Simulation summary

PW91 run on Ag3Au (#194) (remark: doubtful: it includes the strain energy of another functional's geometry) finished: enthalpy of formation = 0.0 eV per atom
PBE+D3(BJ) run on TiHfS2Se2 (#10), 2D sheet, layer count 1 finished: enthalpy of formation = -1.3 eV per atom
DFT (PBEsol) run on L10 PtNi (#123) finished: enthalpy of formation = -0.1 eV per atom [lab value: Pt0.5Ni0.5 (alloy, Fm-3m): formation enthalpy -9.264 kJ/mol (298 K, solid solution, from solid Pt and Ni)]
DFT (r2SCAN) run on MoPI (P63mc) (remark: doubtful: it includes the strain energy of another functional's geometry) finished: enthalpy of formation = 0.0 eV per atom
DFT (PBEsol) run on GeTiO4 (#47) finished: enthalpy of formation = -2.4 eV per atom
PBE+D3 run on luzonite-type GaIn3As4 (#215) finished: enthalpy of formation = -0.3 eV per atom
DFT (r2SCAN) run on SbTaO4 (Pnna) (remark: doubtful: it includes the strain energy of another functional's geometry) finished: enthalpy of formation = -2.5 eV per atom
DFT (PBE) run on HgCd2Zn3S6 (#1) finished: enthalpy of formation = -0.6 eV per atom
MACE-MPA-0+D3(BJ) (machine-learned potential) run on TeSeO6 (#14) finished: enthalpy of formation = -0.7 eV per atom
PBE+D3 run on AgHg3Li12 (Pm-3m) (remark: doubtful: it includes the strain energy of another functional's geometry) finished: enthalpy of formation = -0.3 eV per atom
PBE+D3(BJ) run on GeSiO4 (#31) (remark: doubtful: it includes the strain energy of another functional's geometry) finished: enthalpy of formation = -2.0 eV per atom
MACE-MPA-0 (machine-learned potential) run on Ta3N5 (Cmcm) finished: enthalpy of formation = -1.1 eV per atom [lab value: formation enthalpy -1.101 eV/atom (powder, high-temperature oxide melt drop solution calorimetry)]
DFT (PBE) run on Sn6V4Nb2Y (#21) finished: enthalpy of formation = -0.2 eV per atom
PBE+D3(BJ) run on rocksalt rubidium hydride (remark: doubtful: it includes the strain energy of another functional's geometry) finished: enthalpy of formation = -0.2 eV per atom [lab value: formation enthalpy -12 kcal/mol (rock-salt, 298 K)]
PET-MAD-S 1.6 (machine-learned potential) run on Ge3Sn2SiN8 (#6) finished: enthalpy of formation = -0.2 eV per atom
PBE+D3(BJ) run on Pt2SSe2Te (Pm) finished: enthalpy of formation = -0.4 eV per atom
LAK run on GaAlIn3N2As3 (#8) (remark: doubtful: it includes the strain energy of another functional's geometry) finished: enthalpy of formation = -0.3 eV per atom
DFT (LDA) run on Ir2CoPdSi8 (#65) finished: enthalpy of formation = -0.5 eV per atom
DFT (PBEsol) run on Hf2CN (#166) finished: enthalpy of formation = -1.6 eV per atom
DFT (PBE) run on WRb2Cs2SeO6 (#143) (remark: doubtful: it includes the strain energy of another functional's geometry) finished: enthalpy of formation = -1.6 eV per atom
DFT (PBEsol) run on FeB-type MnB (Pnma) finished: enthalpy of formation = -0.6 eV per atom [lab value: formation enthalpy -75.3 kJ/mol (orthorhombic, 298.15 K)]
DFT (PBEsol) run on NiFeB2 (#11) finished: enthalpy of formation = -0.4 eV per atom
DFT (PBEsol) run on CoPtO2 (#166) finished: enthalpy of formation = -0.9 eV per atom
DFT (PBEsol) run on CdZn2Mg3S3Se3 (#157) finished: enthalpy of formation = -1.0 eV per atom